First-principles data

vdW-DF predicts that rhombohedral Al<sub>2</sub>O<sub>3</sub> (R-3) has a volume per atom of 9.4 A^3/atom. Measurements on Al2O3 (R-3c) find a volume of 8.48 Å³/atom (diffraction). PET-OMat-S (machine-learned potential) gives Mg2Sc2AlGaO8 (Pm) (-0.8% uniaxial strain along [100]) a volume per atom of 11.3 A^3/atom.